Relaxed structures from a DFT study of Sr on Al's site in AlF3 (R-3c)

They can include metastable forms and reference structures, such as a clean host or a free molecule. Learned potentials proposed many of the starting structures, and made any amorphous part.

A periodic cell (15 Al, 48 F and 1 Sr atoms, charge +1, net moment 2 μB), relaxed in DD-RSH-CAM with forces of up to 0.19 eV/Å left:
64
Lattice="-4.884 -8.4593 0 -9.768 0 0 -4.884 -2.8198 -8.323" pbc="T T T"
Sr -9.603 -10.555 -7.859
F -11.005 -8.183 -7.394
F -11.192 -3.397 -7.369
F -17.036 -9.924 -7.3
F -14.46 -9.903 -7.271
F -15.962 -7.891 -7.328
F -13.493 -7.621 -7.267
F -7.168 -5.648 -7.308
F -8.712 -7.672 -7.213
F -11.813 -5.829 -7.153
F -13.567 -4.05 -7.186
F -8.828 -3.815 -7.209
F -6.503 -3.207 -7.133
Al -14.667 -8.477 -6.25
Al -12.208 -4.342 -6.219
Al -7.427 -4.252 -6.189
Al -9.906 -8.192 -6.031
F -10.909 -9.469 -5.381
F -15.821 -9.341 -5.211
F -13.357 -9.009 -5.193
F -8.594 -9.004 -5.248
F -14.888 -7.061 -5.239
F -8.456 -5.298 -5.19
F -5.981 -4.721 -5.25
F -10.808 -4.559 -5.151
F -12.507 -2.831 -5.244
F -10.328 -6.91 -5.102
F -13.216 -5.228 -5.07
F -7.742 -2.906 -5.025
Al -4.924 -5.664 -4.175
Al -12.242 -1.454 -4.185
Al -7.365 -1.42 -4.157
Al -9.818 -5.552 -4.098
F -11.811 -8.366 -3.352
F -6.403 -6.099 -3.294
F -7.22 -8.481 -3.208
F -11.056 -2.34 -3.169
F -13.624 -6.591 -3.092
F -8.842 -6.632 -3.121
F -11.192 -5.909 -3.056
F -4.716 -4.27 -3.102
F -9.328 -4.218 -3.107
F -6.24 -2.3 -3.147
F -3.775 -1.989 -3.142
F -8.681 -1.775 -2.971
Al -12.182 -7.075 -2.158
Al -7.414 -7.037 -2.167
Al -9.734 -2.884 -2.145
Al -4.919 -2.842 -2.099
F -5.994 -7.447 -1.35
F -13.112 -8.179 -1.272
F -10.77 -7.507 -1.143
F -7.665 -5.579 -1.125
F -10.897 -3.69 -1.102
F -6.05 -3.727 -1.053
F -5.119 -1.418 -1.093
F -8.38 -7.982 -0.997
F -12.531 -5.696 -0.976
F -3.608 -3.375 -1.023
F -10.459 -1.322 -0.982
F -8.512 -3.194 -0.924
Al -7.36 -4.243 -0.021
Al -2.463 -4.226 -0.02
Al -4.894 -0.027 -0.025

A periodic cell (15 Al, 48 F and 1 Sr atoms, charge +3, net moment 2 μB), relaxed in DD-RSH-CAM with forces of up to 0.12 eV/Å left:
64
Lattice="-4.884 -8.4593 0 -9.768 0 0 -4.884 -2.8198 -8.323" pbc="T T T"
F -11.309 -3.543 -7.652
F -16.937 -10.01 -7.389
F -14.412 -9.855 -7.389
F -11.017 -8.185 -7.436
Sr -9.527 -10.732 -7.321
F -15.917 -7.797 -7.311
F -7.298 -5.627 -7.276
F -6.619 -3.26 -7.281
F -8.721 -7.66 -7.249
F -13.453 -7.562 -7.228
F -8.946 -3.74 -7.171
F -11.735 -5.808 -7.146
F -13.617 -4.332 -7.088
Al -14.66 -8.449 -6.271
Al -7.478 -4.254 -6.182
Al -9.91 -8.125 -6.076
Al -12.342 -4.579 -6.026
F -15.886 -9.447 -5.383
F -10.911 -9.402 -5.376
F -8.601 -9.02 -5.303
F -5.966 -4.754 -5.302
F -12.626 -2.901 -5.343
F -13.393 -9.048 -5.21
F -10.393 -6.851 -5.161
F -10.851 -4.487 -5.171
F -14.957 -7.142 -5.118
F -8.506 -5.254 -5.144
F -7.662 -2.894 -5.038
F -13.202 -5.471 -4.9
Al -12.231 -1.46 -4.221
Al -12.263 -9.854 -4.142
Al -4.992 -5.7 -4.125
Al -9.905 -5.523 -4.111
F -7.132 -8.413 -3.274
F -11.962 -8.336 -3.273
F -6.477 -6.024 -3.253
F -8.983 -6.705 -3.175
F -4.736 -4.236 -3.177
F -11.049 -2.332 -3.223
F -3.749 -1.952 -3.173
F -11.296 -5.911 -3.113
F -9.394 -4.262 -3.06
F -6.21 -2.213 -3.13
F -8.68 -1.784 -2.967
F -13.815 -6.614 -2.869
Al -7.547 -6.969 -2.328
Al -12.218 -7.033 -2.091
Al -9.735 -2.879 -2.136
Al -4.897 -2.833 -2.124
F -5.738 -7.34 -1.323
F -10.654 -7.519 -1.208
F -8.088 -8.022 -1.054
F -7.659 -5.653 -1.138
F -6.044 -3.709 -1.079
F -3.604 -3.395 -1.072
F -4.996 -1.375 -1.091
F -12.393 -5.645 -0.975
F -10.914 -3.521 -1.042
F -10.155 -1.229 -1.034
F -13.07 -8.01 -0.949
F -8.476 -3.244 -0.948
Al -9.525 -8.39 -0.17
Al -7.333 -4.259 -0.041
Al -2.461 -4.188 -0.008

A periodic cell (16 Al and 48 F atoms), relaxed in HSE06 with forces of up to 0.13 eV/Å left:
64
Lattice="-4.884 -8.4593 0 -9.768 0 0 -4.884 -2.8198 -8.323" pbc="T T T"
Al -14.673 -11.265 -8.313
Al -9.791 -11.262 -8.312
Al -12.228 -7.035 -8.314
Al -7.344 -7.035 -8.314
F -9.383 -9.86 -7.264
F -14.269 -9.849 -7.282
F -16.09 -8.084 -7.274
F -11.208 -8.093 -7.278
F -13.646 -7.386 -7.265
F -8.766 -7.401 -7.282
F -11.813 -5.625 -7.276
F -6.947 -5.621 -7.278
F -13.657 -3.868 -7.273
F -8.78 -3.86 -7.251
F -11.222 -3.151 -7.279
F -6.337 -3.154 -7.276
Al -14.671 -8.444 -6.233
Al -9.784 -8.442 -6.233
Al -12.222 -4.213 -6.238
Al -7.342 -4.218 -6.231
F -15.694 -9.502 -5.199
F -10.809 -9.494 -5.192
F -13.252 -8.81 -5.194
F -8.366 -8.798 -5.189
F -15.071 -7.037 -5.189
F -10.192 -7.029 -5.201
F -13.231 -5.274 -5.187
F -8.349 -5.278 -5.182
F -10.79 -4.559 -5.197
F -5.907 -4.571 -5.205
F -12.638 -2.809 -5.191
F -7.743 -2.813 -5.183
Al -12.23 -9.856 -4.152
Al -7.344 -9.855 -4.151
Al -9.784 -5.627 -4.152
Al -4.901 -5.626 -4.154
F -11.83 -8.439 -3.122
F -6.935 -8.444 -3.113
F -13.661 -6.676 -3.102
F -8.779 -6.693 -3.101
F -11.218 -5.972 -3.123
F -6.336 -5.976 -3.116
F -9.377 -4.22 -3.106
F -4.501 -4.212 -3.12
F -11.205 -2.455 -3.118
F -6.324 -2.443 -3.108
F -8.767 -1.751 -3.11
F -3.88 -1.749 -3.108
Al -12.228 -7.034 -2.077
Al -7.345 -7.038 -2.07
Al -9.786 -2.805 -2.07
Al -4.902 -2.806 -2.072
F -13.241 -8.09 -1.024
F -8.356 -8.102 -1.019
F -10.793 -7.392 -1.05
F -5.915 -7.378 -1.036
F -12.622 -5.628 -1.029
F -7.757 -5.629 -1.029
F -10.804 -3.859 -1.032
F -5.925 -3.865 -1.039
F -8.365 -3.159 -1.027
F -3.48 -3.169 -1.036
F -10.198 -1.391 -1.034
F -5.304 -1.402 -1.024

A periodic cell (15 Al, 48 F and 1 Sr atoms, charge +3, net moment 4 μB), relaxed in HSE06 with forces of up to 0.13 eV/Å left:
64
Lattice="-4.884 -8.4593 0 -9.768 0 0 -4.884 -2.8198 -8.323" pbc="T T T"
Al -7.369 -6.974 -8.304
F -17.085 -10.257 -7.64
F -11.015 -8.306 -7.407
F -11.224 -3.335 -7.355
Sr -9.686 -10.795 -7.323
F -14.265 -9.918 -7.327
F -16.031 -7.998 -7.347
F -13.53 -7.503 -7.28
F -7.041 -5.587 -7.262
F -6.853 -3.07 -7.287
F -8.791 -7.393 -7.211
F -13.603 -4.366 -7.157
F -9.026 -3.992 -7.225
F -11.634 -5.857 -7.145
Al -14.672 -8.472 -6.286
Al -7.548 -4.222 -6.197
Al -12.255 -4.531 -6.103
Al -9.91 -8.093 -6.05
F -15.792 -9.548 -5.357
F -8.532 -8.996 -5.425
F -10.868 -9.462 -5.3
F -5.923 -4.473 -5.341
F -12.722 -2.928 -5.298
F -13.331 -8.85 -5.171
F -15.088 -7.05 -5.224
F -8.433 -5.371 -5.168
F -10.789 -4.464 -5.128
F -10.467 -6.893 -5.04
F -7.893 -2.856 -5.043
F -13.174 -5.509 -4.941
Al -5.054 -5.587 -4.254
Al -12.226 -1.492 -4.244
Al -12.294 -9.837 -4.135
Al -9.828 -5.529 -4.066
F -7.012 -8.431 -3.33
F -6.524 -5.899 -3.33
F -11.876 -8.309 -3.193
F -4.588 -4.265 -3.157
F -11.121 -2.457 -3.202
F -3.848 -1.825 -3.205
F -8.915 -6.74 -3.118
F -9.241 -4.225 -3.065
F -6.321 -2.364 -3.149
F -11.29 -5.779 -3.035
F -8.771 -1.616 -2.938
F -13.942 -6.822 -2.826
Al -7.384 -7.028 -2.28
Al -9.723 -2.853 -2.126
Al -4.907 -2.816 -2.129
Al -12.075 -6.985 -2.031
F -5.565 -7.3 -1.514
F -10.571 -7.368 -1.159
F -8.108 -8.149 -1.094
F -7.645 -5.706 -1.091
F -5.939 -3.836 -1.073
F -3.511 -3.207 -1.073
F -5.222 -1.349 -1.135
F -12.621 -5.647 -0.974
F -10.825 -3.668 -1.017
F -8.385 -3.156 -0.974
F -10.421 -1.308 -1.023
F -12.932 -8.185 -0.904
Al -9.566 -8.458 -0.123
Al -7.309 -4.273 -0.047

A periodic cell (15 Al, 48 F and 1 Sr atoms, charge +2, net moment 3 μB), relaxed in HSE06 with forces of up to 0.11 eV/Å left:
64
Lattice="-4.884 -8.4593 0 -9.768 0 0 -4.884 -2.8198 -8.323" pbc="T T T"
Al -7.352 -6.964 -8.308
F -17.119 -10.264 -7.697
Sr -9.758 -10.743 -7.575
F -11.013 -8.275 -7.389
F -11.228 -3.294 -7.353
F -14.291 -9.908 -7.346
F -16.034 -7.984 -7.325
F -13.531 -7.498 -7.267
F -7.035 -5.57 -7.264
F -8.785 -7.378 -7.201
F -11.643 -5.833 -7.185
F -13.592 -4.261 -7.201
F -9.01 -3.981 -7.207
F -6.862 -3.017 -7.155
Al -14.674 -8.479 -6.277
Al -12.249 -4.479 -6.158
Al -7.504 -4.238 -6.146
Al -9.903 -8.102 -6.037
F -8.535 -9.044 -5.483
F -15.789 -9.569 -5.363
F -10.868 -9.464 -5.31
F -12.703 -2.931 -5.278
F -13.312 -8.885 -5.197
F -15.058 -7.096 -5.187
F -5.938 -4.592 -5.232
F -10.772 -4.468 -5.166
F -13.154 -5.479 -5.052
F -8.407 -5.37 -5.129
F -10.391 -6.879 -5.009
F -7.901 -2.884 -4.984
Al -12.261 -1.495 -4.27
Al -4.925 -5.681 -4.153
Al -12.28 -9.847 -4.127
Al -9.795 -5.455 -4.033
F -7.155 -8.401 -3.442
F -11.779 -8.338 -3.228
F -4.531 -4.246 -3.156
F -11.153 -2.39 -3.193
F -3.878 -1.815 -3.201
F -6.363 -6.009 -3.146
F -9.286 -4.095 -3.059
F -6.32 -2.396 -3.149
F -13.663 -6.698 -2.991
F -8.873 -6.626 -3.047
F -11.24 -5.71 -3.036
F -8.747 -1.567 -2.931
Al -7.381 -7.119 -2.215
Al -12.107 -6.938 -2.146
Al -4.912 -2.829 -2.13
Al -9.782 -2.709 -2.063
F -5.785 -7.766 -1.475
F -10.624 -7.382 -1.196
F -8.227 -8.224 -1.101
F -5.961 -3.871 -1.101
F -5.291 -1.397 -1.106
F -12.918 -8.188 -0.989
F -7.614 -5.771 -1.017
F -12.619 -5.648 -0.956
F -10.841 -3.694 -1.035
F -3.53 -3.197 -1.049
F -8.404 -3.138 -0.96
F -10.472 -1.226 -1.012
Al -9.653 -8.48 -0.105
Al -7.332 -4.267 -0.057

A periodic cell (15 Al, 48 F and 1 Sr atoms, charge +1, net moment 2 μB), relaxed in HSE06 with forces of up to 0.11 eV/Å left:
64
Lattice="-4.884 -8.4593 0 -9.768 0 0 -4.884 -2.8198 -8.323" pbc="T T T"
Sr -9.536 -10.731 -7.743
F -11.055 -8.277 -7.385
F -11.291 -3.319 -7.375
F -17.005 -9.998 -7.328
F -14.315 -9.897 -7.31
F -16.013 -7.924 -7.3
F -13.552 -7.477 -7.29
F -7.079 -5.597 -7.26
F -8.799 -7.47 -7.241
F -11.642 -5.835 -7.197
F -13.621 -4.31 -7.192
F -8.937 -3.921 -7.204
F -6.656 -3.058 -7.134
Al -14.662 -8.474 -6.261
Al -12.223 -4.431 -6.205
Al -7.457 -4.218 -6.167
Al -9.918 -8.15 -6.045
F -8.508 -8.941 -5.369
F -10.818 -9.521 -5.333
F -12.715 -2.905 -5.27
F -15.72 -9.521 -5.24
F -13.247 -8.854 -5.239
F -15.034 -7.084 -5.192
F -5.944 -4.624 -5.209
F -10.782 -4.456 -5.152
F -10.385 -6.872 -5.075
F -13.144 -5.424 -5.065
F -8.417 -5.324 -5.126
F -7.875 -2.864 -5.026
Al -12.265 -1.49 -4.254
Al -12.259 -9.848 -4.15
Al -4.911 -5.676 -4.154
Al -9.826 -5.478 -4.043
F -7.159 -8.434 -3.365
F -11.714 -8.358 -3.313
F -11.189 -2.439 -3.183
F -3.896 -1.816 -3.187
F -8.885 -6.653 -3.079
F -6.371 -6.034 -3.144
F -4.542 -4.24 -3.146
F -6.339 -2.416 -3.14
F -13.668 -6.679 -3.047
F -11.246 -5.808 -3.033
F -9.318 -4.131 -3.04
F -8.78 -1.61 -3.029
Al -7.425 -7.122 -2.191
Al -12.168 -7.052 -2.117
Al -4.923 -2.828 -2.122
Al -9.782 -2.706 -2.083
F -5.854 -7.764 -1.462
F -13.018 -8.227 -1.207
F -8.306 -8.18 -1.054
F -10.677 -7.401 -1.146
F -5.956 -3.896 -1.1
F -3.529 -3.202 -1.056
F -5.3 -1.425 -1.083
F -10.517 -1.234 -1.059
F -7.651 -5.741 -1.034
F -12.612 -5.648 -0.967
F -10.827 -3.678 -1.018
F -8.39 -3.121 -0.989
Al -7.337 -4.256 -0.056
Al -2.471 -4.164 -0.006
Al -4.882 -0.03 -0.045

A periodic cell (15 Al, 48 F and 1 Sr atoms, net moment 1 μB), relaxed in HSE06 with forces of up to 0.22 eV/Å left:
64
Lattice="-4.884 -8.4593 0 -9.768 0 0 -4.884 -2.8198 -8.323" pbc="T T T"
Al -12.208 -7.058 -8.28
Al -7.332 -7.023 -8.301
Al -9.777 -2.819 -8.287
F -6.859 -5.576 -7.367
F -14.343 -9.844 -7.287
F -16.105 -8.063 -7.255
F -11.163 -8.141 -7.305
F -13.638 -7.4 -7.259
F -11.257 -3.2 -7.315
F -8.752 -7.245 -7.235
F -11.729 -5.722 -7.182
F -8.783 -3.857 -7.244
F -6.423 -3.012 -7.238
F -9.056 -9.659 -7.043
F -13.674 -4.261 -7.008
Al -7.258 -4.158 -6.296
Al -14.677 -8.437 -6.233
Al -9.745 -8.37 -6.179
Al -12.203 -4.284 -6.154
F -8.242 -5.304 -5.273
F -5.827 -4.538 -5.25
F -12.645 -2.773 -5.252
F -15.71 -9.451 -5.189
F -13.255 -8.823 -5.213
F -15.013 -7.024 -5.188
F -10.238 -6.946 -5.213
F -10.677 -4.468 -5.243
F -10.814 -9.417 -5.143
F -7.754 -2.842 -5.131
F -8.37 -8.626 -5.007
F -13.077 -5.351 -4.935
Al -9.658 -5.55 -4.268
Al -12.246 -9.866 -4.166
Al -7.357 -9.838 -4.16
Al -4.918 -5.614 -4.162
F -6.446 -5.933 -3.295
F -11.229 -2.616 -3.316
F -8.831 -6.684 -3.16
F -11.136 -5.766 -3.197
F -9.228 -4.206 -3.172
F -11.906 -8.357 -3.12
F -4.542 -4.257 -3.075
F -6.31 -2.396 -3.108
F -3.864 -1.804 -3.126
F -8.82 -1.737 -3.13
F -6.931 -8.472 -3.026
F -13.697 -6.735 -2.962
Al -12.066 -6.82 -2.272
Al -9.889 -2.895 -2.172
Al -7.401 -6.947 -2.121
Al -4.892 -2.817 -2.079
F -5.997 -6.955 -1.164
F -10.553 -1.653 -1.22
F -10.966 -7.484 -1.058
F -7.899 -5.483 -1.115
F -10.822 -4.089 -1.142
F -3.452 -3.25 -1.088
F -8.425 -7.962 -1.028
F -12.673 -5.767 -0.98
F -5.964 -3.815 -1.041
F -8.46 -3.113 -0.978
F -7.513 -1.383 -1.015
F -5.142 -1.392 -1.04
Sr -14.291 -8.403 -0.278

A periodic cell (15 Al, 48 F and 1 Sr atoms, charge +2, net moment 3 μB), relaxed in DD-RSH-CAM with forces of up to 0.11 eV/Å left:
64
Lattice="-4.884 -8.4593 0 -9.768 0 0 -4.884 -2.8198 -8.323" pbc="T T T"
Sr -9.73 -10.519 -7.883
F -17.067 -10.071 -7.413
F -14.394 -9.865 -7.378
F -11.002 -8.152 -7.384
F -15.938 -7.85 -7.325
F -7.204 -5.608 -7.316
F -11.107 -3.401 -7.306
F -13.477 -7.575 -7.202
F -8.708 -7.636 -7.189
F -11.835 -5.77 -7.166
F -8.915 -3.776 -7.212
F -6.602 -3.178 -7.157
F -13.526 -3.984 -7.126
Al -14.68 -8.474 -6.253
Al -7.439 -4.253 -6.167
Al -9.897 -8.197 -6.03
Al -12.355 -4.487 -6.041
F -15.891 -9.478 -5.393
F -10.953 -9.432 -5.368
F -8.618 -9.151 -5.361
F -5.954 -4.744 -5.298
F -13.417 -9.055 -5.181
F -8.471 -5.293 -5.185
F -10.835 -4.619 -5.191
F -12.53 -2.95 -5.153
F -14.991 -7.149 -5.127
F -10.285 -6.946 -5.045
F -13.27 -5.44 -5.02
F -7.731 -2.923 -4.993
Al -12.252 -1.465 -4.21
Al -4.985 -5.697 -4.122
Al -9.815 -5.554 -4.076
Al -7.386 -1.411 -4.138
F -7.214 -8.385 -3.411
F -11.875 -8.34 -3.325
F -6.477 -5.947 -3.283
F -11.048 -2.262 -3.168
F -8.854 -6.599 -3.055
F -11.222 -5.889 -3.075
F -9.373 -4.181 -3.134
F -4.695 -4.233 -3.149
F -6.222 -2.253 -3.136
F -3.762 -1.923 -3.105
F -13.685 -6.594 -2.989
F -8.668 -1.755 -2.921
Al -7.346 -7.017 -2.243
Al -12.177 -7.039 -2.141
Al -9.749 -2.862 -2.133
Al -4.916 -2.83 -2.101
F -5.886 -7.5 -1.532
F -10.649 -7.474 -1.191
F -12.957 -8.125 -1.077
F -8.166 -8.086 -1.104
F -7.623 -5.656 -1.052
F -10.923 -3.653 -1.103
F -6.068 -3.705 -1.061
F -5.111 -1.382 -1.059
F -12.483 -5.676 -0.966
F -3.628 -3.374 -1.021
F -10.401 -1.325 -0.963
F -8.529 -3.241 -0.92
Al -9.542 -8.388 -0.185
Al -7.359 -4.253 -0.018
Al -2.472 -4.21 -0.004

A periodic cell (15 Al, 48 F and 1 Sr atoms, charge +1, net moment 2 μB), relaxed in DD-RSH-CAM with forces of up to 0.20 eV/Å left:
64
Lattice="-4.884 -8.4593 0 -9.768 0 0 -4.884 -2.8198 -8.323" pbc="T T T"
Sr -9.607 -10.536 -7.873
F -11.012 -8.166 -7.383
F -11.194 -3.387 -7.359
F -17.037 -9.926 -7.311
F -14.455 -9.899 -7.281
F -15.964 -7.89 -7.319
F -13.5 -7.608 -7.265
F -7.17 -5.647 -7.317
F -8.715 -7.681 -7.211
F -11.819 -5.816 -7.162
F -13.567 -4.037 -7.186
F -8.829 -3.815 -7.208
F -6.503 -3.202 -7.139
Al -14.666 -8.481 -6.248
Al -12.212 -4.338 -6.215
Al -7.426 -4.252 -6.194
Al -9.905 -8.188 -6.022
F -10.895 -9.475 -5.388
F -5.984 -4.731 -5.26
F -15.809 -9.355 -5.207
F -13.343 -9.01 -5.206
F -8.589 -8.984 -5.227
F -14.889 -7.071 -5.226
F -8.46 -5.298 -5.194
F -12.523 -2.826 -5.242
F -10.335 -6.902 -5.1
F -13.226 -5.233 -5.079
F -10.816 -4.554 -5.144
F -7.734 -2.908 -5.028
Al -4.928 -5.665 -4.172
Al -7.366 -1.423 -4.159
Al -2.477 -1.447 -4.185
Al -9.817 -5.544 -4.094
F -11.814 -8.363 -3.365
F -6.399 -6.094 -3.278
F -7.216 -8.473 -3.216
F -11.065 -2.335 -3.161
F -13.622 -6.582 -3.088
F -8.838 -6.626 -3.118
F -4.716 -4.26 -3.115
F -9.329 -4.21 -3.106
F -6.236 -2.291 -3.148
F -3.773 -1.98 -3.128
F -11.189 -5.906 -3.049
F -8.682 -1.772 -2.981
Al -12.181 -7.078 -2.164
Al -7.411 -7.042 -2.163
Al -9.74 -2.874 -2.141
Al -4.921 -2.844 -2.099
F -13.117 -8.185 -1.29
F -5.991 -7.48 -1.348
F -10.775 -7.523 -1.151
F -7.662 -5.596 -1.106
F -10.903 -3.699 -1.104
F -6.06 -3.731 -1.062
F -5.124 -1.429 -1.079
F -8.384 -7.997 -1.007
F -12.531 -5.711 -0.968
F -3.616 -3.39 -1.022
F -10.39 -1.335 -0.981
F -8.516 -3.196 -0.924
Al -7.36 -4.244 -0.019
Al -2.464 -4.232 -0.021
Al -4.894 -0.029 -0.026

A periodic cell (15 Al, 48 F and 1 Sr atoms, net moment 1 μB), relaxed in DD-RSH-CAM with forces of up to 0.17 eV/Å left:
64
Lattice="-4.884 -8.4593 0 -9.768 0 0 -4.884 -2.8198 -8.323" pbc="T T T"
Al -14.639 -11.263 -8.305
Al -17.073 -7.059 -8.314
Al -12.166 -7.042 -8.267
F -11.118 -8.124 -7.389
F -6.99 -5.535 -7.403
F -13.528 -7.541 -7.252
F -8.704 -7.345 -7.266
F -11.204 -3.295 -7.348
F -14.448 -9.869 -7.237
F -16.02 -7.93 -7.194
F -8.849 -3.829 -7.165
F -9.165 -9.735 -7.119
F -11.754 -5.756 -7.12
F -13.573 -4.178 -7.019
F -6.642 -3.003 -7.003
Al -9.784 -8.421 -6.279
Al -14.638 -8.45 -6.215
Al -12.143 -4.272 -6.166
Al -7.401 -4.238 -6.165
F -10.856 -9.47 -5.271
F -10.234 -7.018 -5.271
F -5.898 -4.698 -5.286
F -13.331 -9.038 -5.188
F -14.812 -7.039 -5.185
F -8.373 -5.363 -5.225
F -10.724 -4.546 -5.152
F -12.462 -2.726 -5.21
F -15.775 -9.33 -5.141
F -8.476 -8.652 -5.088
F -13.111 -5.179 -4.945
F -7.717 -2.972 -4.922
Al -7.456 -9.706 -4.248
Al -9.775 -5.703 -4.215
Al -7.294 -1.425 -4.159
Al -4.871 -5.622 -4.144
F -6.42 -6.029 -3.351
F -11.825 -8.353 -3.341
F -11.152 -2.614 -3.294
F -7.046 -8.466 -3.064
F -8.81 -6.717 -3.15
F -11.152 -5.969 -3.15
F -9.298 -4.328 -3.138
F -4.683 -4.215 -3.094
F -6.197 -2.268 -3.068
F -3.758 -1.88 -3.139
F -13.622 -6.577 -3.017
F -8.643 -1.903 -3.001
Al -12.116 -7.042 -2.131
Al -7.395 -6.912 -2.131
Al -4.854 -2.807 -2.06
Al -9.573 -3.062 -2.042
F -10.655 -1.748 -1.714
F -5.974 -6.971 -1.251
F -12.882 -8.237 -1.242
F -7.801 -5.419 -1.175
F -10.652 -7.44 -1.145
F -10.711 -3.996 -1.058
F -3.437 -3.319 -1.121
F -12.452 -5.699 -0.969
F -5.962 -3.704 -1.006
F -5.048 -1.385 -1.045
F -8.296 -7.929 -0.936
F -8.384 -3.08 -0.823
Sr -9.873 -0.158 -0.137
